formula, space group, experiment, theory, result
monoclinic AgNbO3, "C2/m, No. 12", "AgNbO3 (Pbcm): band gap 2.8 eV (polycrystal, UV-vis absorption)", HSE06, calculated smallest direct gap 3.076 eV
monoclinic MgTiS3, "C2/c, No. 15", -, r²SCAN, average nearest-neighbor distance at the 4-coordinate Ti site 2.274 Å
HfZrVSe6, P312, -, r2SCAN+rVV10, average volume per atom 23.8 Å³ per atom
orthorhombic YNiAlGa, "Cmc21, No. 36", -, HSE06, formation energy per atom -0.73 eV/atom